DFT results

| formula | symmetry | system | method | remark | result | measured |
|---|---|---|---|---|---|---|
| Y<sub>3</sub>Ta<sub>2</sub>N<sub>5</sub>O<sub>2</sub> | No. 139 | pressurized to 10 GPa | rMS-RPBEl | - | computed smallest valence-to-conduction band gap at the same k-point 0.495 eV | - |
| MgCaSTe | No. 38 | in the MgCdSTe lattice | GGA-PBEsol | - | computed smallest valence-to-conduction band gap at the same k-point 1.089 eV | - |
| corundum-type Mg4Ta2O9 | P-3c1 | at 3 GPa | TPSSh | - | computed smallest valence-to-conduction band gap at the same k-point 5.379 eV | - |
| yttrium tribromide | No. 176 | - | HSE | - | computed smallest valence-to-conduction band gap at the same k-point 4.070 eV | - |
| Hf<sub>2</sub>Zr<sub>2</sub>S<sub>7</sub>Se | No. 156 | uniaxial strain ∥ [0001]: -1% | LDA | - | computed smallest valence-to-conduction band gap at the same k-point 0.943 eV | - |
| BaMgSbH | No. 129 | - | PBEsol+SOC | - | computed smallest valence-to-conduction band gap at the same k-point 0.982 eV | - |
| Ba<sub>6</sub>SnO<sub>8</sub> | No. 225 | +1.5% (001) biaxial strain | LDA | - | computed smallest valence-to-conduction band gap at the same k-point 1.638 eV | - |
| ZrSi<sub>3</sub>C<sub>4</sub> | No. 38 | in the TiSi<sub>3</sub>C<sub>4</sub> lattice | HSE | - | computed smallest valence-to-conduction band gap at the same k-point 2.552 eV | - |
| In<sub>5</sub>As<sub>3</sub>S<sub>3</sub> | No. 25 | +2.4% (010) biaxial strain | HSE | - | computed smallest valence-to-conduction band gap at the same k-point 1.024 eV; energy difference ΔE with respect to the unstrained lattice 8.295 meV atom⁻¹; mean in-plane normal stress in the tension-positive convention 1.929 GPa | - |
| C<sub>8</sub>H<sub>6</sub>Se<sub>2</sub> | No. 14 | in the C<sub>8</sub>H<sub>6</sub>S<sub>2</sub> lattice | PBE0 | - | computed smallest valence-to-conduction band gap at the same k-point 3.838 eV | - |
| CF<sub>2</sub>OS | No. 14 | -2.25% (010) biaxial strain | r²SCANh | - | computed smallest valence-to-conduction band gap at the same k-point 4.645 eV | - |
| Ba<sub>4</sub>Hf<sub>3</sub>O<sub>10</sub> | No. 139 | uniaxial strain ∥ [001]: -1% | LAK | doubtful: the k-points may have missed a band edge, or a crossing of bands | computed smallest valence-to-conduction band gap at the same k-point 4.505 eV | - |
| HfS<sub>2</sub>Br<sub>2</sub> | No. 12 | - | HSE06+D3 | - | computed smallest valence-to-conduction band gap at the same k-point 2.631 eV | - |
| zinc dioxide | No. 205 | +3% strain along [110], no Poisson relaxation | HSE | - | computed smallest valence-to-conduction band gap at the same k-point 4.408 eV; median energy of optical transitions 11.65 eV | - |
| In<sub>3</sub>Y<sub>4</sub>BN<sub>8</sub> | No. 156 | - | LAK | - | computed smallest valence-to-conduction band gap at the same k-point 0.650 eV | - |
| KTaN<sub>2</sub> | No. 227 | - | LDA | - | computed smallest valence-to-conduction band gap at the same k-point 1.194 eV | KTaN2 (Pbca): band gap = 2.5 eV (powder, diffuse reflectance) |
| cubic perovskite caesium cadmium fluoride | No. 221 | - | evGW0@r²SCAN | - | computed smallest valence-to-conduction band gap at the same k-point 8.098 eV; median energy of optical transitions 16.81 eV | - |
| C<sub>2</sub>H<sub>8</sub>FN<sub>4</sub>O<sub>4</sub>P | No. 9 | -1.5% strain along [001], no Poisson relaxation | SOGGA | - | computed smallest valence-to-conduction band gap at the same k-point 5.050 eV | - |
| Cd<sub>5</sub>BeS<sub>5</sub>Se | No. 8 | - | GGA-PBEsol | - | computed smallest valence-to-conduction band gap at the same k-point 1.169 eV | - |
| zinc-blende BeS | F-43m | +1.5% biaxial strain in the (111) plane, other dimensions held | optPBE-vdW | - | computed smallest valence-to-conduction band gap at the same k-point 5.460 eV | - |
| X2-Y2SiO5 | C2/c | +1% biaxial strain in the (010) plane | GGA-PBEsol | - | computed smallest valence-to-conduction band gap at the same k-point 4.776 eV | unstrained Y2SiO5 (C2/c): optical gap = 6.69 eV (8 K) |
| La<sub>3</sub>AsS<sub>3</sub> | No. 11 | uniaxial strain ∥ [001]: +1.6% | HSE | - | computed smallest valence-to-conduction band gap at the same k-point 0.845 eV; energy difference ΔE with respect to the unstrained lattice 1.712 meV atom⁻¹; uniaxial tensile stress (negative in compression) 1.174 GPa | - |
| Bi<sub>2</sub>Sb<sub>2</sub>STe<sub>5</sub> | No. 10 | +0.5% (001) biaxial strain | HSE06+D3 | - | computed smallest valence-to-conduction band gap at the same k-point 0.441 eV; energy difference ΔE with respect to the unstrained lattice 0.347 meV atom⁻¹; mean in-plane normal stress in the tension-positive convention 0.361 GPa | - |
| Cs<sub>2</sub>YScSe<sub>4</sub> | No. 164 | in the Cs<sub>2</sub>YScS<sub>4</sub> lattice | DD-PBE0 | - | computed smallest valence-to-conduction band gap at the same k-point 3.128 eV | - |